First-principles data

1. AlO4Ti2 (Fd-3m, no. 227): GGA-PBEsol cell volume per atom 10 Å^3/atom
2. Cs3I4La3Si2 (Cc, no. 9), +1% equibiaxial strain in (001): PET-MAD-S 1.6 (machine-learned potential) cell volume per atom 45 Å^3/atom
3. CN4Nb4Ti (C2/m, no. 12), +1% axial strain in the [100] direction: PET-OMat-S (machine-learned potential) cell volume per atom 11 Å^3/atom
4. BaCaO6Ti2 (Imm2, no. 44): GGA-PBEsol cell volume per atom 12 Å^3/atom
5. LaLuAl2O6 (R3), +0.5% biaxial strain in the (0001) plane: CHGNet 0.3.0 (machine-learned potential) cell volume per atom 11 Å^3/atom
6. Sr5Rh10Ni4B10 (Fmmm): GGA-PBE cell volume per atom 14 Å^3/atom
7. InN2Sc (P3m1, no. 156): PET-OMAD-S (machine-learned potential) cell volume per atom 15 Å^3/atom
8. Co2Ge (Pnma, no. 62): PET-OMat-S (machine-learned potential) cell volume per atom 12 Å^3/atom
9. AsFe3P2Rh3 (Pm, no. 6): GGA-PBE cell volume per atom 13 Å^3/atom
10. Ag2Na3 (P4/mmm, no. 123), 1 GPa: LDA cell volume per atom 21 Å^3/atom
11. K5Mn2O7Rb (Pc, no. 7): PBE+U cell volume per atom 20 Å^3/atom
12. cubic O3RuSr: r²SCAN (remark: doubtful) cell volume per atom 12 Å^3/atom; vs experiment: O3RuSr (Pnma): volume = 12.08 Å³/atom (diffraction)
13. K2NbO6Ta (Pm, no. 6): GGA-PBEsol cell volume per atom 13 Å^3/atom
14. AuRb5Sb2 (R-3m, no. 166): MACE-MPA-0 (machine-learned potential) cell volume per atom 41 Å^3/atom
15. Ge2O6SnTi (R3m, no. 160): GGA-PBEsol cell volume per atom 13 Å^3/atom
16. Ba3P (P6_3/mcm, no. 193), 6 GPa: MACE-MPA-0 (machine-learned potential) cell volume per atom 37 Å^3/atom
17. breithauptite (NiSb) (P63/mmc), +2% biaxial strain in the (0001) plane: GGA-PBEsol cell volume per atom 17 Å^3/atom; vs experiment: unstrained NiSb (P63/mmc): volume = 17.28 Å³/atom (diffraction)
18. MoN2Nb (P-3m1, no. 164): r²SCAN cell volume per atom 10 Å^3/atom
19. KNbO2S (P4mm, no. 99), +3% equibiaxial strain in (001): GGA-PBE cell volume per atom 19 Å^3/atom
20. As4GeMg2Si (I-4, no. 82), 10 GPa: GGA-PBEsol cell volume per atom 20 Å^3/atom
21. Al4Sr (I4/mmm, no. 139), -3% axial strain in the [001] direction: PET-MAD-S 1.6 (machine-learned potential) cell volume per atom 22 Å^3/atom
22. MoS8WZr2 (P3m1, no. 156), +1.5% axial strain in the [1-100] direction: PBE+D3(BJ) cell volume per atom 20 Å^3/atom
23. Cu2N2Sr (P2/m, no. 10): GGA-PBE cell volume per atom 14 Å^3/atom
24. C15 Cu2Mg: PET-OMat-S (machine-learned potential) cell volume per atom 14 Å^3/atom; vs experiment: volume = 14.42 Å³/atom (diffraction)